{"compound": "ordered K0.5Na0.5C", "space_group": "#62", "method": "DFT (r2SCAN)", "volume [Å³/atom]": 19}
{"compound": "ReMnIr2", "space_group": "#123", "method": "DFT (r2SCAN)", "volume [Å³/atom]": 14}
{"compound": "celestine (SrSO4)", "space_group": "Pnma", "method": "hybrid DFT (HSE06)", "volume [Å³/atom]": 13, "experimental value": "volume 12.83 Å³/atom (diffraction)"}
{"compound": "Sr4Ca2Mn2TiGe3O18", "space_group": "#147", "method": "DFT (r2SCAN)", "volume [Å³/atom]": 11}
{"compound": "Co3AlO6", "space_group": "R3", "method": "DFT (r2SCAN)", "volume [Å³/atom]": 8}
{"compound": "K2Li3MnO4", "space_group": "#2", "method": "r2SCAN+U", "volume [Å³/atom]": 13}
{"compound": "Ti3CN", "space_group": "#151", "method": "DFT (r2SCAN)", "volume [Å³/atom]": 12}
{"compound": "Rh2Pt8Si5", "space_group": "#139", "method": "DFT (r2SCAN)", "volume [Å³/atom]": 15}
{"compound": "Hf3TiGe7TcF32", "space_group": "#8", "method": "optB88-vdW", "volume [Å³/atom]": 15}
{"compound": "Hf3W2NiCu3", "space_group": "#107", "method": "DFT (r2SCAN)", "volume [Å³/atom]": 16}
{"compound": "CaY4N4", "space_group": "P21/m", "method": "DFT (r2SCAN)", "volume [Å³/atom]": 17}
{"compound": "Re3N", "space_group": "P63/mmc", "method": "DFT (r2SCAN)", "volume [Å³/atom]": 12}
{"compound": "TiGeSi", "space_group": "#63", "method": "DFT-PBEsol", "volume [Å³/atom]": 15}
{"compound": "Pd4PtBi3Sb", "space_group": "#194", "method": "r2SCAN+rVV10", "volume [Å³/atom]": 21}
{"compound": "Ac2Se3", "space_group": "I-42d", "method": "hybrid DFT (HSE06)", "volume [Å³/atom]": 31}
{"compound": "LaNd6BiO12", "space_group": "#148", "method": "r2SCAN+rVV10", "volume [Å³/atom]": 17}
{"compound": "CsAsSeS5", "space_group": "#1", "method": "r2SCAN+rVV10", "volume [Å³/atom]": 30}
{"compound": "KSr3N8", "space_group": "#129", "method": "r2SCAN+rVV10", "volume [Å³/atom]": 16}
{"compound": "Hg5CdTe2S4", "space_group": "#5", "method": "r2SCAN+rVV10", "volume [Å³/atom]": 28}
{"compound": "NdSI (neodymium sulfide iodide)", "space_group": "#29", "method": "r2SCAN+rVV10", "volume [Å³/atom]": 30}
{"compound": "LaBeB5", "space_group": "#99", "method": "r2SCAN+rVV10", "volume [Å³/atom]": 11}
{"compound": "Hg5Cd41Te", "space_group": "#143", "method": "r2SCAN+rVV10", "volume [Å³/atom]": 22}
{"compound": "MgNi2O4", "space_group": "#74", "method": "r2SCANh", "volume [Å³/atom]": 10}
{"compound": "Hf4Ta3Sn2C6", "space_group": "#164", "method": "DFT (r2SCAN)", "volume [Å³/atom]": 14}
{"compound": "Ac3O3(BO3)", "space_group": "#36", "method": "DFT (r2SCAN)", "volume [Å³/atom]": 17}
{"compound": "Cu2HfSi2S6", "space_group": "#5", "method": "DFT (r2SCAN)", "volume [Å³/atom]": 20}
{"compound": "Ir16Al16H", "space_group": "I4/mmm", "system": "no spin", "method": "DFT (r2SCAN)", "volume [Å³/atom]": 13}
{"compound": "Sc4NbGe3", "space_group": "#140", "method": "DFT (LDA)", "volume [Å³/atom]": 18}
{"compound": "LaScSiS", "space_group": "#63", "method": "DFT (r2SCAN)", "volume [Å³/atom]": 22}
{"compound": "MgPd2Te6", "space_group": "#148", "method": "r2SCAN+rVV10", "volume [Å³/atom]": 26}
{"compound": "Mo8Pd4CN5", "space_group": "#187", "method": "DFT (r2SCAN)", "volume [Å³/atom]": 12}
{"compound": "ZrPd6Sn", "space_group": "#225", "method": "DFT (r2SCAN)", "volume [Å³/atom]": 16}